DFT results

According to r2SCAN+D3, ZrNBr [R-3m] has a volume of 18.7 Å³ per atom. When ZrNBr (Pmmn) is measured, the volume is 21.37 Å³/atom (diffraction).

At the r2SCAN+U level, Fe3O10Ti3 [Cm] shows a density of 4.23 g/cm³ and an energy above competing phases of 16 meV/atom.